SevenNet-0 (machine-learned potential) run on Ag1 Al5 Cu2 Ni2 (space group No. 12), -1.2% isotropic strain within the (010) plane finished: energy relative to the unstrained cell = 1.956 meV/atom, mean in-plane stress, positive in tension = -1.844 GPa
DFT (LDA) run on InPbI3 (space group Cmcm) (remark: doubtful: it includes the strain energy of another functional's geometry) finished: formation energy = -0.79 eV per atom
DFT-HSE06 run on Ba2 Bi2 O5 (space group No. 46), -3% isotropic strain within the (001) plane (remark: doubtful: two programs disagree under PBEsol) finished: longest distance from Bi to its first shell of neighbours = 2.660 Å
DFT-PBEsol run on Cd2 Se3 Te1 Zn2 (space group No. 5), -0.5% isotropic strain within the (001) plane finished: electron effective mass = 0.07 electron masses
rVV10 run on sulfur (space group No. 139) (remark: without LO-TO splitting) finished: highest zone-center phonon = 699 cm⁻¹; vs measured: S (orthorhombic (rhombic), Fddd): highest zone-centre phonon = 477 cm⁻¹ (100 K, Raman-active Ag internal mode, Raman scattering)
DFT-r2SCAN run on Co1 Ru3 W1 (space group No. 8), +1% strain applied along the [001] axis finished: density of states within about 0.2 eV of the Fermi level = 0.940 states/eV per atom, energy relative to the unstrained cell = 1.225 meV/atom, uniaxial stress, positive in tension = 3.049 GPa
PET-OMat-S (machine-learned potential) run on Ta2Mo3 (space group I4/mmm) finished: volume = 16.6 Å³ per atom
DFT-PBEsol run on Fe1 Pd9 Ti2 (space group No. 123), strained +4.5% in shear between [001] and [100] finished: density of states within about 0.4 eV of the Fermi level = 0.625 states/eV per atom, spin polarisation near the Fermi level = -26.51 %, largest spin moment on one atom = 3.413 μB, energy relative to the unstrained cell = 11.31 meV/atom, shear stress = 5.605 GPa
optB88-vdW run on La8Bi2Te4SeS (space group C2/m) finished: density of states within about 0.4 eV of the Fermi level = 0.480 states/eV per atom
HISS run on Co1 V11 (space group No. 71), -1.2% strain applied along the [001] axis finished: density of states within about 0.4 eV of the Fermi level = 0.899 states/eV per atom
DFT-PBEsol run on Co3 Fe3 Ni2 Pt2 (space group No. 99) finished: calculated band gap = 0.00 eV
MACE-MPA-0+D3(BJ) (machine-learned potential) run on potassium aluminate (space group No. 61), +1.6% isotropic strain within the (001) plane finished: volume = 14.7 Å³ per atom; vs measured: unstrained KAlO2 (Pbca): volume = 14.35 Å³/atom (300 K, diffraction)